r2SCAN+rVV10 run on CaNdV2O5 (P4/mmm) (remark: doubtful) finished: magnetic moment = 0.69 Bohr magnetons per atom
DFT (r2SCAN) run on Al2CuCo (P4/mmm) finished: magnetic moment = 0.15 Bohr magnetons per atom
HSE03 run on HMnO2 (Pmn2_1) (remark: not the ground state) finished: magnetic moment = 1.00 Bohr magnetons per atom
DFT (PBEsol) run on Fe3CoB4 (Pm), -3.6% uniaxial strain along [010], other dimensions held finished: magnetic moment = 0.41 Bohr magnetons per atom
DFT (PBEsol) run on HgVSc (I4mm) (remark: not the ground state) finished: magnetic moment = 0.22 Bohr magnetons per atom
DFT (r2SCAN) run on Ni3Co3FeMn (P-4m2), (001) in-plane biaxial strain of -3% finished: magnetic moment = 1.73 Bohr magnetons per atom
DFT (r2SCAN) run on FeZn3Br8, ultrathin sheet finished: magnetic moment = 0.33 Bohr magnetons per atom
vdW-DF-cx run on CoPtNi (Imm2) finished: magnetic moment = 0.94 Bohr magnetons per atom
SCAN run on TiTaO4 (Pmn21) finished: magnetic moment = 0.09 Bohr magnetons per atom
DFT (PBE) run on AgGdS2 (R3m), (0001) in-plane biaxial strain of -2.4% finished: magnetic moment = 1.75 Bohr magnetons per atom
DFT (LDA) run on PdCo (R-3m) finished: magnetic moment = 1.09 Bohr magnetons per atom [experiment: PdCo (alloy, Fm-3m): saturation moment per atom = 1.165 μB (magnetic induction)]
DFT (r2SCAN) run on NiSrGe2O6 (C2/c) finished: magnetic moment = 0.00 Bohr magnetons per atom
DFT (PBEsol) run on NiCu9 (P-6m2), +2% uniaxial strain along [11-20], other dimensions held finished: magnetic moment = 0.01 Bohr magnetons per atom
LAK run on Co5PtFeMn (Pmmm) finished: magnetic moment = 2.02 Bohr magnetons per atom
WC run on Fe2PBr (R-3m) finished: magnetic moment = 0.49 Bohr magnetons per atom
DFT (PBE) run on Sn2Ni2Ba (P2_1/m) finished: magnetic moment = 0.00 Bohr magnetons per atom
DFT (PBEsol) run on InMn3C (Pm-3m), keeping the Ti3InC lattice finished: magnetic moment = 1.88 Bohr magnetons per atom
DFT (r2SCAN) run on NiNa2KF5 (P4/mbm) finished: magnetic moment = 0.22 Bohr magnetons per atom
MS2 run on Ni3Co3Ru2 (P-4m2), keeping the Fe2Co3Ni3 lattice finished: magnetic moment = 1.07 Bohr magnetons per atom
DFT (PBE) run on NbRuSr2O6 (P4/mmm), -4.5% biaxial (001) strain at constant perpendicular cell length (remark: doubtful) finished: magnetic moment = 0.06 Bohr magnetons per atom
DFT (LDA) run on manganese(II) orthosilicate (Mn2SiO4) (I-42m) (remark: not the ground state) finished: magnetic moment = 1.43 Bohr magnetons per atom
PBE0 run on potassium tetrafluorocobaltate(II) (K2CoF4) (Fmmm) finished: magnetic moment = 0.00 Bohr magnetons per atom
DFT (PBEsol) run on TiMnPSb (P3m1), under an applied pressure of 2 GPa finished: magnetic moment = 0.68 Bohr magnetons per atom
optB86b-vdW run on SnVSe4, ultrathin sheet, in-plane ε_xx = ε_yy = +1.5% finished: magnetic moment = 0.14 Bohr magnetons per atom
DFT (PBEsol) run on FeCrSeTe (P3m1) finished: magnetic moment = 1.00 Bohr magnetons per atom
HSE03 run on Mn2SrAs2 (P-3m1), in the ferromagnetic phase finished: magnetic moment = 1.77 Bohr magnetons per atom
DFT (r2SCAN) run on rock-salt terbium monoarsenide (remark: doubtful: the cell isn't fully relaxed) finished: magnetic moment = 3.00 Bohr magnetons per atom
DFT (LDA) run on PtVS4 (P2/m) finished: magnetic moment = 0.18 Bohr magnetons per atom
rev-vdW-DF2 run on SnMnCl6 (R3), (0001) in-plane biaxial strain of +2% finished: magnetic moment = 0.62 Bohr magnetons per atom
DFT (PBEsol) run on beta-manganese(IV) oxide (P4_2/mnm), uniaxial [110] strain of +2.25%, laterally clamped finished: magnetic moment = 0.01 Bohr magnetons per atom
LDA (VWN) run on Fe5Mn3 (Cmm2) finished: magnetic moment = 1.53 Bohr magnetons per atom
DFT (PBE) run on rhombohedral BFO, +0.5% uniaxial deformation along [11-20] (remark: not the ground state) finished: magnetic moment = 0.78 Bohr magnetons per atom [experiment: BiFeO3 (perovskite): saturation moment per atom = 0.01 μB (in a saturating field, 5 K, weak ferromagnetism of canted antiferromagnet, epitaxial film, SQUID magnetometry)]